DFT results

| crystal | symmetry | system | theory | remark | top optical phonon [cm-1] | observed |
|---|---|---|---|---|---|---|
| K2Li2S4Th | C2/m | - | SevenNet-l3i5 (machine-learned potential) | without LO-TO splitting | 390 | - |
| CsI6In2La | R3 | +0.8% biaxial strain in the (0001) plane | PBEsol | without LO-TO splitting | 129 | - |
| La4Pd3O8 | I4/mmm | +1.6% biaxial strain in the (001) plane | r2SCAN | without LO-TO splitting | 535 | - |
| KCN | Pmmn | +2.25% shear strain between [001] and [100] | r2SCAN | without LO-TO splitting | 2143 | - |
| Al2RhSrZn | I4mm | - | r2SCAN | without LO-TO splitting | 302 | - |
| Ag2MnSnSe4 | I-42m | - | r2SCAN | without LO-TO splitting | 223 | - |
| Au2CdHfSe2Te2 | Fmm2 | - | BEEF-vdW | without LO-TO splitting | 210 | - |
| tetragonal LaVO4 | I41/amd | +1% uniaxial strain along [001] | PBEsol | without LO-TO splitting | 867 | unstrained LaVO4 (monazite, P21/c): highest zone-centre phonon 881 cm⁻¹ (infrared) |
| As2AuGe | C2/m | - | HSE06 | without LO-TO splitting | 262 | - |
| Ga2O3 | Pbcn | +1% uniaxial strain along [001] | PBEsol | without LO-TO splitting | 696 | Ga2O3 (C2/m): highest zone-centre phonon 767 cm⁻¹ (at room temperature, by Raman scattering, on a single crystal) |
| C4MoSiTi2 | P3m1 | - | r2SCAN | without LO-TO splitting | 769 | - |
| CGe12Si3 | P3m1 | - | PBEsol | without LO-TO splitting | 628 | - |
| Au3F2H4Na3 | Cm | - | PBEsol | without LO-TO splitting | 2251 | - |
| AsAuCa2 | Fm-3m | - | r2SCAN | without LO-TO splitting | 193 | - |
| Ca2O8Pb3 | C2/m | - | PBEsol | without LO-TO splitting | 541 | - |
| MgLaAlPb2 | P3m1 | - | PBEsol | without LO-TO splitting | 224 | - |
| SZn | R3m | +3% biaxial strain in the (0001) plane | PBEsol | without LO-TO splitting | 328 | unstrained SZn (F-43m): highest zone-centre phonon 277.5 cm⁻¹ (16 K, Raman scattering) |
| Mn3ZnC | Pm-3m | -1.2% biaxial strain in the (110) plane | r2SCAN | without LO-TO splitting | 696 | - |
| Pb7S5Se2 | R3m | - | PBEsol | without LO-TO splitting | 248 | - |
| InO4Ta | Pnc2 | - | r2SCAN | without LO-TO splitting | 850 | InO4Ta (P2/c): highest zone-centre phonon 829 cm⁻¹ (powder, Raman scattering) |
| CuGaSTe | I2_12_12_1 | on the lattice of CuAlSTe | r2SCAN | without LO-TO splitting | 304 | - |
| MnPt | Pmma | - | r2SCAN | not the ground state; doubtful; without LO-TO splitting | 230 | - |
| Al4AsP3 | Pmm2 | - | PET-OMat-S (machine-learned potential) | without LO-TO splitting | 427 | - |
| Hg4SSeTe2 | I-42m | +2.4% uniaxial strain along [110], other dimensions held | PET-OMat-S+D3(BJ) (machine-learned potential) | without LO-TO splitting | 217 | - |